Computed values

Compound, Symmetry, Theory, Remark, Computed band gap [eV], experiment
In₂O₇Ti₂, #62, hybrid DFT (HSE06), -, 2.59, -
AlBBaO₄, #5, DD-r²SCANH with spin-orbit coupling, -, 8.00, -
Cu₂S₂SnTe, #36, hybrid DFT (HSE06), -, 0.71, -
Al₂MgTe₄, #82, an optimally tuned hybrid with spin-orbit coupling, -, 3.18, -
Ti3AgN, Cmcm, DFT (r2SCAN), -, 0.00, -
Ir₄Nd₁₁Tl₉, #65, DFT (r2SCAN), 4f levels left out, 0.00, -
zinc-blende MgTe, -, an optimally tuned hybrid with spin-orbit coupling, -, 3.91, band gap 3.6 eV
CsLiZnTe2, I-4m2, an optimally tuned hybrid with spin-orbit coupling, -, 2.80, -
CoMo₁₁Si₂₄, #1, hybrid DFT (HSE06), -, 0.39, -
Ag2MgSiTe4, I-4, hybrid DFT (HSE06), -, 1.80, -
Cu12Nb3SbTe16, I-43m, HSEsol, -, 0.53, -
Sr16V7MoO32, P-1, r²SCAN+U, -, 0.87, -
AlCaPd, #57, DFT (r2SCAN), -, 0.00, -
MoO₁₂Sm₆, #148, hybrid DFT (HSE06), 4f levels left out, 3.50, -
HfZn8Si7Sb16, I-4, HSEsol, -, 0.97, -
ScInS3, Cmc21, HSE06+D3, -, 2.61, -
Pb3Tb14Se24, C2, hybrid DFT (HSE06), 4f levels left out, 2.48, -
S₃Ti₂, #12, r²SCAN+rVV10, -, 0.00, -
C₆₄MgO₆₄Ru₁₅, #12, hybrid DFT (HSE06), -, 1.85, -
Li₁₀P₂S₁₂Si, #1, hybrid DFT (HSE06), -, 3.80, -
I₃Rh, #12, hybrid DFT (HSE06), -, 1.93, optical gap 1.2 eV (powder)
SnSb2Te3, P-3m1, hybrid DFT (HSE06), -, 0.00, -
Y2GaS, I41/amd, r²SCAN+rVV10, -, 0.00, -
GePPr₂, #14, hybrid DFT (HSE06), 4f levels left out, 0.00, -
Ni₃RuSi₂, #26, DFT (r2SCAN), -, 0.00, -
Mn₂NbS₆, #162, hybrid DFT (HSE06), -, 0.00, -
HfNaNbO₆Sr, #216, hybrid DFT (HSE06), -, 4.04, -
KZn4P3, R-3m, DD-r²SCANH with spin-orbit coupling, -, 1.27, -
AgInS₅Zn₃, #1, DD-r²SCANH with spin-orbit coupling, -, 2.86, -
Ca₂O₆SbY, #148, hybrid DFT (HSE06), -, 5.80, -
GeInSe₃, #162, an optimally tuned hybrid with spin-orbit coupling, -, 1.32, -
GaGeTe, #166, hybrid DFT (HSE06), -, 0.89, -